First-principles data

- CaZn₂Sb₂ in P3̄m1: SCAN theoretical band gap 0.0 eV [experimental value: band gap = 0.26 eV (polycrystal, thermal gap from the Seebeck maximum)]
- MgZn5O6 in Cm, -3% uniaxial strain along [100], other dimensions held: HSE06@PBE theoretical band gap 3.0 eV
- pseudocubic CdIn₂Se₄, -2.4% uniaxial strain along [100]: PBE0 theoretical band gap 2.5 eV [experimental value: unstrained CdIn2Se4 (α, P-42m): band gap = 1.55 eV (indirect, photoconductivity)]
- MoTiN₂ in P6̄m2: AM05 theoretical band gap 0.0 eV
- ordered InTe₀.₅Se₀.₂₅S₀.₂₅, freestanding sheet: PBEsol theoretical band gap 1.5 eV
- SrGa₂TiO₆ in R32: LAK theoretical band gap 2.1 eV
- rock-salt InSb in Fm3̄m: LDA theoretical band gap 0.0 eV [experimental value: InSb (zincblende, F-43m): band gap = 0.18 eV (298 K)]
- Pb3HfTi2O9 in Cmmm: PBE theoretical band gap 2.1 eV
- ZnGa₂Se₄ in I4̄, on the lattice of CdGa2Se4: GLLB-SC theoretical band gap 2.2 eV [experimental value: unstrained ZnGa2Se4 (defect chalcopyrite, I-4): band gap = 2.2 eV (298 K, approximate)]
- ordered TaAs₁.₅P₀.₅ in Cm, -1% uniaxial strain along [001]: PBEsol theoretical band gap 0.0 eV
- HfNb2TiC4 in C2/m: PBEsol theoretical band gap 0.0 eV
- AlB2-type ScB₂ in P6/mmm, -1% uniaxial strain along [1-100]: PBEsol theoretical band gap 0.0 eV [experimental value: unstrained ScB2 (P6/mmm): band gap = 0 eV (a metal, no gap)]